DFT results

| crystal | symmetry | case | lab value | method | remark | result |
|---|---|---|---|---|---|---|
| FeIrO4 | I41md, no. 109 | neutral missing O atom (v_{O}) | - | r²SCAN | - | total magnetic moment difference (cell with one vacancy minus perfect cell) 0.03 Bohr magnetons |
| CuPS | Pnma, no. 62 | - | - | r²SCAN | - | D_calc 4.05 g/cm³; decomposition energy (negative if stable) 3 meV per atom; E_coh 3.71 eV atom⁻¹ |
| CeNi(BO3)2 | R-3, no. 148 | - | - | r2SCAN+U | - | D_calc 4.95 g/cm³; decomposition energy (negative if stable) 29 meV per atom |
| Y3AsSe2 | Immm, no. 71 | elements: metals | - | r²SCAN | - | ΔE for the lowest-energy site swap of two unlike atoms 10.82 eV |
| YAlTeO6 | P312 | - | - | r²SCAN | - | calculated bandgap 4.35 eV |
| open-framework elemental silicon (Si24) | - | - | - | derived from HSE06, and from the study of doping limits (r2SCAN, against HSE06's band edges) | - | energy difference between the n-type and p-type doping limits 3.30 eV |
| Sc2Tc3Si4 | P21/c, no. 14 | - | - | r²SCAN | - | formation energy from the elements -0.82 eV atom⁻¹ |
| Ta3O8 | Pmma, no. 51 | - | - | r²SCAN | the magnetic order is undecided | net magnetization 0.09 μ_B/atom |
| Ti2Ge3Si | Pmma | interstitial H | - | r²SCAN | - | binding energy of an extra hydrogen atom to the host lattice -1.05 eV; ΔV_rel(H_i) 4.4 Å3; H-induced change in net cell magnetic moment (one atom added) 0.00 Bohr magnetons |
| LaIr6Si4 | P-6m2 | - | - | r²SCAN | - | formation energy from the elements -0.89 eV atom⁻¹ |
| K2Sn(SO4)2 | R-3m, no. 166 | - | - | r²SCAN | - | shear modulus 24 GPa; elastic modulus (E) 61 GPa |
| LaGe | Cmcm | (021) surface | - | BEEF-vdW, on RPBE's structures | - | E_ads(O) from BEEF-vdW -2.69 eV |
| Sc6MgIr5 | Immm | - | - | r²SCAN | - | D_calc 10.14 g/cm³; decomposition energy (negative if stable) 15 meV per atom; E_coh 6.09 eV atom⁻¹ |
| RbNa3Li12Si4O16 | I4/m, no. 87 | - | - | DD-r2SCANH with spin-orbit coupling | - | offset of the lowest direct gap above the band gap computed with DD-r²SCANH 0.10 eV |
| brownmillerite-type Ca2MnFeO5 | - | - | - | r2SCAN+U | - | shear modulus 59 GPa; elastic modulus (E) 155 GPa |
| Pd3Cu | I4/mmm, no. 139 | - | - | OFR2 | - | formation energy from the elements -0.06 eV atom⁻¹ |
| defect chalcopyrite mercury selenogallate | - | neutral missing Ga atom (v_{Ga}) | - | r2SCAN+rVV10 | - | total magnetic moment difference (cell with one vacancy minus perfect cell) 1 Bohr magnetons |
| MgAl2Te4 | I-4 | - | - | r²SCAN | - | mean atomic volume 32.9 A^3/atom |
| wurtzite CdSe | P63mc | - | formation enthalpy = -144 kJ/mol (at 298 K, from vapour pressures and emf measurements) | HSE06+D3 | - | formation energy from the elements -0.69 eV atom⁻¹ |
| Nd3SbO7 | Cmcm, no. 63 | - | - | r²SCAN | 4f levels left out | calculated bandgap 3.65 eV |
| RaSrNb4N8 | P-31m, no. 162 | - | - | r²SCAN | - | K_0 86 GPa |
| CdIr2O6 | P-31m | - | - | r²SCAN | - | formation energy from the elements -0.89 eV atom⁻¹ |
| Gd2GeB2O8 | Pbcn, no. 60 | - | - | HSE | - | calculated lowest direct bandgap 6.67 eV; calculated E_g (with SOC) 6.54 eV |
| Hf2SiC | P63/mmc, no. 194 | non-spin-polarized | - | r²SCAN | - | formation energy from the elements -0.85 eV atom⁻¹ |
| NbTe16Se7O56 | Cm | (20-1) surface | - | r2SCAN+rVV10 | - | surface energy 0.37 J/m^2 |
| Cr2Mn3Ga | P4/mmm, no. 123 | - | - | r²SCAN | - | D_calc 6.52 g/cm³; decomposition energy (negative if stable) 57 meV per atom; E_coh 3.31 eV atom⁻¹; DOS(E_F) 0.63 per eV per atom |
| InSn2Bi | I-42d, no. 122 | - | - | GGA-PBEsol | - | mean atomic volume 36.9 A^3/atom |
| WP4 | C2/c, no. 15 | - | - | r²SCAN | - | formation energy from the elements -0.29 eV atom⁻¹ |
| double perovskite lanthanum magnesium titanate | - | neutral missing O atom (v_{O}) | - | r²SCAN | - | total magnetic moment difference (cell with one vacancy minus perfect cell) 0.00 Bohr magnetons |
| Cu2GaAlSe4 | I-4 | neutral Cu vacancy | - | r²SCAN | - | total magnetic moment difference (cell with one vacancy minus perfect cell) 0.00 Bohr magnetons |
| Sr4ZrO6 | R-3c | - | - | r²SCAN | - | mean atomic volume 15.8 A^3/atom |
| Ni2Mn3O8 | C2/m | (100) surface | - | r2SCAN+U | - | surface energy 0.71 J/m^2 |